4H-silicon carbide, +1.6% biaxial strain in (11-20), no Poisson relaxation by PBE => computed bandgap energy 2.07 eV [observed: unstrained SiC (4H, P63mc): band gap = 3.26 eV (indirect)]
NaLaTi2O6 in I-42m by LDA (VWN) => computed bandgap energy 2.05 eV
rhombohedral germanium telluride by GW (G0W0 from PBE) => computed bandgap energy 0.45 eV [observed: optical gap = 0.5 eV]
AlBNP in #156 by GW (G0W0 from PBE) (remark: doubtful: the step to a band edge, which was taken from another method's bands, may not hold here) => computed bandgap energy 2.22 eV
AgCuCl2 in R-3m by WC (remark: doubtful: the gap is so narrow that the bands may be crossed or inverted) => computed bandgap energy 0.05 eV
Sb2Se2Te, sheet, biaxial strain ε_∥ = +1.5% by HSE06@PBE => computed bandgap energy 0.96 eV
nickel in #225, relaxed from Fmmm by r²SCAN => computed bandgap energy 0.00 eV [observed: band gap = 0 eV (a metal, no gap)]
Sc2SeTe2, sheet by HSEsol => computed bandgap energy 0.70 eV
L12 Pd3Mn in #221 by r²SCAN+rVV10 => computed bandgap energy 0.00 eV
Ga5AlN6 in P3m1, -1.2% biaxial strain in the (0001) plane by PBE => computed bandgap energy 1.92 eV
Al2GaScO6 in #146 by HSE03 => computed bandgap energy 6.28 eV
Zr2PbSrO6 in #25, at 2.5 gigapascals by HSE06@PBE => computed bandgap energy 4.77 eV